{"formula": "Cs₂Au₂Br₅Cl", "sg": "Fmm2, orthorhombic", "case": "-1.5% biaxial strain in the (001) plane", "xc": "DFT-PBE", "length of lattice vector a [Å]": 10.96, "b-axis lattice constant [Å]": 11.59, "unit cell dimension c [Å]": 11.28, "D_calc [g/cm³]": 5.077, "average nearest-neighbor distance [Å]": 2.749, "shortest Cs–X distance (X in the first shell) [Å]": 3.954}
{"formula": "InGaAl₂N₄", "sg": "P4̄2m, tetragonal", "case": "-0.5% biaxial strain in the (001) plane", "xc": "DFT-PBEsol", "length of lattice vector a [Å]": 4.539, "unit cell dimension c [Å]": 4.573, "D_calc [g/cm³]": 5.192, "average nearest-neighbor distance [Å]": 1.942, "shortest Al–X distance (X in the first shell) [Å]": 1.909, "d_max from Al to its first coordination shell [Å]": 1.909}
{"formula": "PbCdS₂", "sg": "I4/mcm, tetragonal", "case": "at 4.5 GPa", "xc": "DFT-r2SCAN", "length of lattice vector a [Å]": 7.107, "unit cell dimension c [Å]": 6.743, "D_calc [g/cm³]": 7.483, "average nearest-neighbor distance [Å]": 2.690, "shortest S–X distance (X in the first shell) [Å]": 2.559, "d_max from S to its first coordination shell [Å]": 2.559}
{"formula": "Ca₅NiAl₄P₅", "sg": "P3m1, trigonal", "xc": "DFT-PBE", "length of lattice vector a [Å]": 3.853, "unit cell dimension c [Å]": 25.76}
{"formula": "Ag", "sg": "Fm-3m", "case": "at 6 GPa", "experiment": "Ag (Fm-3m) at ambient pressure: density 10.5 g/cm³ (pure); Ag (fcc, Fm-3m): a = 4.09 Å (in calcined multiphase oxide composite powder, XRD Rietveld refinement)", "xc": "DFT-PBEsol", "length of lattice vector a [Å]": 3.993, "D_calc [g/cm³]": 11.26, "average nearest-neighbor distance [Å]": 2.823, "shortest Ag–X distance (X in the first shell) [Å]": 2.823, "d_max from Ag to its first coordination shell [Å]": 2.823, "ΔV/V [%]": -4.355}
{"formula": "Hf3TiNb2N6", "sg": "P-3m1", "case": "+1.5% biaxial strain in the (0001) plane", "xc": "DFT-r2SCAN", "length of lattice vector a [Å]": 3.191, "unit cell dimension c [Å]": 15.17, "D_calc [g/cm³]": 10.59, "average nearest-neighbor distance [Å]": 2.222, "shortest N–X distance (X in the first shell) [Å]": 2.212, "d_max from N to its first coordination shell [Å]": 2.273}
{"formula": "GaAlAsSb", "sg": "R3m", "xc": "DFT-PBEsol", "length of lattice vector a [Å]": 4.172, "unit cell dimension c [Å]": 20.48, "D_calc [g/cm³]": 4.736, "average nearest-neighbor distance [Å]": 2.508, "shortest As–X distance (X in the first shell) [Å]": 2.459, "d_max from As to its first coordination shell [Å]": 2.518}
{"formula": "BiInSe3", "case": "sheet", "xc": "DFT-PBE", "length of lattice vector a [Å]": 4.081, "b-axis lattice constant [Å]": 7.110, "average nearest-neighbor distance [Å]": 2.793, "distance between the outermost atomic planes [Å]": 6.802, "shortest Se–X distance (X in the first shell) [Å]": 2.734, "d_max from Se to its first coordination shell [Å]": 3.144}
{"formula": "hcp Cd", "sg": "P6₃/mmc, hexagonal", "case": "-1.5% biaxial strain in the (0001) plane", "experiment": "unstrained Cd (HCP, P63/mmc): a = 2.979, c = 5.618 Å", "xc": "DFT-PBEsol", "length of lattice vector a [Å]": 2.882, "average nearest-neighbor distance [Å]": 2.882, "shortest Cd–X distance (X in the first shell) [Å]": 2.882}
{"formula": "Bi2Sb4Te9", "case": "sheet", "xc": "DFT-PBE", "length of lattice vector a [Å]": 4.348, "b-axis lattice constant [Å]": 22.64, "average nearest-neighbor distance [Å]": 3.054, "distance between the outermost atomic planes [Å]": 7.534, "shortest Bi–X distance (X in the first shell) [Å]": 3.087, "d_max from Bi to its first coordination shell [Å]": 3.260}
{"formula": "Al₄As₃Sb", "sg": "R3m, rhombohedral", "case": "-1% biaxial strain in the (0001) plane", "xc": "DFT-PBE", "length of lattice vector a [Å]": 4.100, "unit cell dimension c [Å]": 40.84, "D_calc [g/cm³]": 3.808, "average nearest-neighbor distance [Å]": 2.500, "shortest Sb–X distance (X in the first shell) [Å]": 2.597, "d_max from Sb to its first coordination shell [Å]": 2.679}
{"formula": "Zn₂Hg₂S₂TeSe", "sg": "Pm, monoclinic", "case": "-1.5% biaxial strain in the (001) plane", "xc": "DFT-PBE", "length of lattice vector a [Å]": 6.804, "b-axis lattice constant [Å]": 4.160, "unit cell dimension c [Å]": 7.426, "D_calc [g/cm³]": 6.341, "average nearest-neighbor distance [Å]": 2.458, "shortest S–X distance (X in the first shell) [Å]": 2.332}
{"formula": "WMoCuAl₅", "sg": "P4/mmm, tetragonal", "xc": "DFT-PBE", "length of lattice vector a [Å]": 3.789, "unit cell dimension c [Å]": 8.253, "D_calc [g/cm³]": 6.704, "average nearest-neighbor distance [Å]": 2.679}
{"formula": "GeHf2O6", "sg": "C222", "xc": "DFT-PBE", "length of lattice vector a [Å]": 6.074, "b-axis lattice constant [Å]": 10.19, "unit cell dimension c [Å]": 6.570, "D_calc [g/cm³]": 4.292, "average nearest-neighbor distance [Å]": 1.852}
{"formula": "ZnSnPAs", "sg": "I2₁2₁2₁, orthorhombic", "case": "-1% biaxial strain in the (001) plane", "xc": "DFT-PBE", "length of lattice vector a [Å]": 5.742, "b-axis lattice constant [Å]": 5.771, "unit cell dimension c [Å]": 11.81, "D_calc [g/cm³]": 4.923, "average nearest-neighbor distance [Å]": 2.459, "shortest As–X distance (X in the first shell) [Å]": 2.485}
{"formula": "cubic NaTaO₃", "sg": "Pm3̄m, cubic", "case": "at 8 GPa", "experiment": "NaTaO3 (Pm-3m) at ambient pressure: a = 3.931 Å (diffraction); NaTaO3 (perovskite type, Pnma) at ambient pressure: density 7.119 g/cm³ (X-ray cell volume)", "xc": "DFT (LDA)", "length of lattice vector a [Å]": 3.871, "D_calc [g/cm³]": 7.213, "average nearest-neighbor distance [Å]": 2.096, "shortest interatomic distance involving Ta [Å]": 1.935}
{"formula": "Mg₂CdZnO₄", "sg": "R3m, rhombohedral", "case": "at 3 GPa", "xc": "DFT-PBE", "length of lattice vector a [Å]": 3.082, "unit cell dimension c [Å]": 30.71, "D_calc [g/cm³]": 5.727, "average nearest-neighbor distance [Å]": 2.159, "shortest O–X distance (X in the first shell) [Å]": 2.116, "d_max from O to its first coordination shell [Å]": 2.347}
{"formula": "FeZnAsCl", "sg": "Cm, monoclinic", "case": "-1.2% biaxial strain in the (001) plane", "xc": "PBE+D3(BJ)", "length of lattice vector a [Å]": 14.62, "b-axis lattice constant [Å]": 3.987, "unit cell dimension c [Å]": 6.820, "D_calc [g/cm³]": 4.371, "average nearest-neighbor distance [Å]": 2.369, "shortest Cl–X distance (X in the first shell) [Å]": 2.408}
{"formula": "TiMn₆Ge₆", "sg": "P6/mmm, hexagonal", "xc": "DFT-PBE", "length of lattice vector a [Å]": 5.088, "unit cell dimension c [Å]": 8.106}
{"formula": "Mg₃Ti₂O₇", "sg": "Cmc2₁, orthorhombic", "case": "-1.2% biaxial strain in the (001) plane", "xc": "DFT-PBEsol", "length of lattice vector a [Å]": 17.51, "b-axis lattice constant [Å]": 5.063, "unit cell dimension c [Å]": 5.354, "D_calc [g/cm³]": 3.928, "average nearest-neighbor distance [Å]": 1.927, "shortest Ti–X distance (X in the first shell) [Å]": 1.894}
{"formula": "Mg₆ZnS₇", "sg": "R3̄m, rhombohedral", "xc": "DFT-PBE", "length of lattice vector a [Å]": 3.683, "unit cell dimension c [Å]": 63.08, "D_calc [g/cm³]": 2.928, "average nearest-neighbor distance [Å]": 2.600, "shortest Mg–X distance (X in the first shell) [Å]": 2.607, "d_max from Mg to its first coordination shell [Å]": 2.616}
{"formula": "AlB₅P₆", "sg": "Amm2, orthorhombic", "case": "at 4 GPa", "xc": "PBE+D3(BJ)", "length of lattice vector a [Å]": 6.268, "b-axis lattice constant [Å]": 3.247, "unit cell dimension c [Å]": 17.41, "D_calc [g/cm³]": 2.502, "average nearest-neighbor distance [Å]": 1.868, "shortest B–X distance (X in the first shell) [Å]": 1.772}
{"formula": "CaCuOS", "sg": "Pmmm, orthorhombic", "case": "at 3 GPa", "xc": "DFT-PBE", "length of lattice vector a [Å]": 3.601, "b-axis lattice constant [Å]": 4.063, "unit cell dimension c [Å]": 4.403, "D_calc [g/cm³]": 3.909, "average nearest-neighbor distance [Å]": 2.245, "shortest Cu–X distance (X in the first shell) [Å]": 2.032}
{"formula": "TiNbTa₂Si₈", "sg": "C222, orthorhombic", "case": "-3.6% biaxial strain in the (010) plane", "xc": "DFT-PBE", "length of lattice vector a [Å]": 4.634, "b-axis lattice constant [Å]": 8.600, "unit cell dimension c [Å]": 16.73, "D_calc [g/cm³]": 7.248, "average nearest-neighbor distance [Å]": 2.465, "shortest Ti–X distance (X in the first shell) [Å]": 2.499}
{"formula": "Ta₃V₃B₈", "sg": "Cm, monoclinic", "case": "-1.2% biaxial strain in the (001) plane", "xc": "DFT-r2SCAN", "length of lattice vector a [Å]": 13.85, "b-axis lattice constant [Å]": 3.019, "unit cell dimension c [Å]": 6.393, "D_calc [g/cm³]": 9.973, "average nearest-neighbor distance [Å]": 1.995, "shortest Ta–X distance (X in the first shell) [Å]": 2.304}
{"formula": "TiWO5", "sg": "Amm2", "case": "+2.4% biaxial strain in the (001) plane", "xc": "DFT-PBEsol", "length of lattice vector a [Å]": 3.851, "b-axis lattice constant [Å]": 3.892, "unit cell dimension c [Å]": 12.49, "D_calc [g/cm³]": 5.529, "average nearest-neighbor distance [Å]": 1.906, "shortest W–X distance (X in the first shell) [Å]": 1.816}
{"formula": "AlB₂N₃", "sg": "P6₃mc, hexagonal", "case": "+0.5% biaxial strain in the (0001) plane", "xc": "DFT (LDA)", "length of lattice vector a [Å]": 2.738, "unit cell dimension c [Å]": 13.53, "D_calc [g/cm³]": 3.427, "average nearest-neighbor distance [Å]": 1.590, "shortest B–X distance (X in the first shell) [Å]": 1.511, "d_max from B to its first coordination shell [Å]": 1.668}
{"formula": "DyFe9Pb2", "sg": "P4/mbm", "xc": "DFT-PBE", "length of lattice vector a [Å]": 8.383, "unit cell dimension c [Å]": 5.175}
{"formula": "InGaTe₂", "sg": "I4/mcm, tetragonal", "xc": "DFT-PBEsol", "length of lattice vector a [Å]": 8.262, "unit cell dimension c [Å]": 6.679, "D_calc [g/cm³]": 6.407, "average nearest-neighbor distance [Å]": 2.828, "shortest In–X distance (X in the first shell) [Å]": 3.339, "d_max from In to its first coordination shell [Å]": 3.471}
{"formula": "InGaO₃", "sg": "R3̄, rhombohedral", "xc": "DFT-PBEsol", "length of lattice vector a [Å]": 5.242, "unit cell dimension c [Å]": 14.12, "D_calc [g/cm³]": 6.898, "average nearest-neighbor distance [Å]": 1.988, "shortest In–X distance (X in the first shell) [Å]": 2.110, "d_max from In to its first coordination shell [Å]": 2.277}
{"formula": "Hf₃ZrTiN₅", "sg": "Imm2, orthorhombic", "case": "+1.5% biaxial strain in the (001) plane", "xc": "DFT-r2SCAN", "length of lattice vector a [Å]": 3.218, "b-axis lattice constant [Å]": 4.553, "unit cell dimension c [Å]": 15.71, "D_calc [g/cm³]": 10.74, "average nearest-neighbor distance [Å]": 2.230, "shortest Zr–X distance (X in the first shell) [Å]": 2.255}
{"formula": "RbVCl₃", "sg": "P6₃/mmc, hexagonal", "case": "+2.25% biaxial strain in the (0001) plane", "experiment": "unstrained RbVCl3 (P63/mmc): a = 7.051, c = 5.985 Å (diffraction)", "xc": "DFT-PBE", "length of lattice vector a [Å]": 7.303, "unit cell dimension c [Å]": 6.208, "D_calc [g/cm³]": 2.811, "average nearest-neighbor distance [Å]": 2.727, "shortest Rb–X distance (X in the first shell) [Å]": 3.655, "d_max from Rb to its first coordination shell [Å]": 3.841}